{"formula": "perovskite potassium zinc fluoride", "sg": "Pm-3m", "xc": "AM05", "volume [Å³/atom]": 13.6, "experimental value": "volume 13.29 Å³/atom (diffraction)"}
{"formula": "spinel manganese ferrite", "xc": "r²SCAN+D3", "remark": "D3 may have made this false", "net spin moment [Bohr magnetons per atom]": 0.71, "experimental value": "saturation moment per atom 0.65 μB (spinel, 0 K)"}
{"formula": "orthoferrosilite (ferrous metasilicate)", "xc": "revPBE+D3", "remark": "D3 may have made this false; it relaxed far from the starting structure", "lattice parameter along the a axis [Å]": 5.321, "cell parameter along the b axis [Å]": 19.127, "c lattice constant [Å]": 8.920, "experimental value": "a = 5.237, b = 18.418, c = 9.078 Å (297 K, diffraction, on the paper's own axes)"}
{"formula": "roquesite (copper indium sulfide)", "xc": "r2SCAN", "highest zone-center phonon frequency with LO-TO splitting [cm⁻¹]": 339}